First-principles data

| Crystal | Symmetry | Case | Functional | Remark | Result | experiment |
|---|---|---|---|---|---|---|
| Mg2Sn2Se3Te | No. 8 | - | DFT (PBEsol) | doubtful: the gap is so narrow that the bands may be inverted | electron effective mass 0.25 m0 | - |
| hexagonal diamond Si | - | - | PET-OMat-S (machine-learned potential) | - | volume per atom 20 Å^3/atom | Si (Fd-3m): volume 20.02 Å³/atom (298 K, diffraction) |
| ScSeCl | F-43m | - | DFT (PBEsol) | without LO-TO splitting | ω_max(Γ) 187 cm⁻¹ | - |
| fcc Ir | Fm-3m | - | r2SCAN meta-GGA | - | electron-phonon interaction constant lambda 0.425; conduction-electron mean free path at room temperature 8.621 nm | electron–phonon coupling constant 0.34 (by McMillan's formula, from Tc and Debye temperature with mu* = 0.13) |
| Cd2Hg2SeS2Te | Pm | - | WC | doubtful: it includes the strain energy of another functional's geometry | heat of formation -0.3 eV atom⁻¹ | - |
| In4As3Sb | No. 160 | - | HSE06 hybrid DFT | - | heat of formation -0.3 eV atom⁻¹ | - |
| SrTl | Pm-3m | - | DFT (PBEsol) | - | calculated density 7.436 g/cm³; mean nearest-neighbour distance 3.486 Å; a 4.025 Å; average of the 8 shortest interatomic distances from the Tl site 3.486 Å | a = 4.032 Å (CsCl type (B2), X-ray diffraction) |
| hafnium tungsten nitride (Hf2WN3) | No. 71 | - | r2SCAN meta-GGA | - | density of states within about 0.2 eV of the Fermi energy 0.307 states/eV per atom | - |
| CaGe2Zn2 | No. 139 | on the lattice of CaCu2Zn2 | r2SCAN meta-GGA | - | out-of-plane (c-axis) ρλ product 25.99 10⁻¹⁶ Ω m² | - |
| PdTeSe | No. 14 | - | HSE06 hybrid DFT | - | density of states within about 0.4 eV of the Fermi energy 0.403 states/eV per atom | - |
| Ta2WSiC4 | No. 156 | +0.8% biaxial strain in the (0001) plane | HSE06 hybrid DFT | - | computed VBM–CBM gap 0.0 eV | - |
| magnesium indium niobium oxide (Mg2InNbO6) | No. 146 | - | MACE-MPA-0 (machine-learned potential) | - | heat of formation -2.5 eV atom⁻¹ | - |
| Na2HgCl3I | No. 1 | on the lattice of Ag2HgCl3I | DFT (PBEsol) | - | minimum optical phonon frequency ω_min at the Γ point (imaginary modes negative) 20.94 cm⁻¹; average ε_∞ 3.225; zero-frequency electronic refractive index (directional average) 1.796 | - |
| Zr3Co6Al2In | Immm | - | HISS | doubtful | mixing energy relative to ZrCo2Al and ZrCo2In in the Fm-3m structure 1.606 meV/atom | - |
| Al6P5As | C222 | - | PET-OMAD-S (machine-learned potential) | - | elastic Debye temperature θ_D 480.6 K | - |
| Mg3TaRh4 | R-3m | - | DFT (PBEsol) | - | bulk elastic modulus 159 GPa | - |